double perovskite WCoBa2O6 was studied in DFT-r2SCAN, where its lattice constant a equals 8.089 Å, its density equals 7.697 g/cm³, its mean distance to the nearest neighbour equals 2.140 Å and its mean distance from Ba to its 12 nearest neighbours equals 2.861 Å. As measured, WCoBa2O6 (Fm-3m) has a = 8.103 Å (diffraction).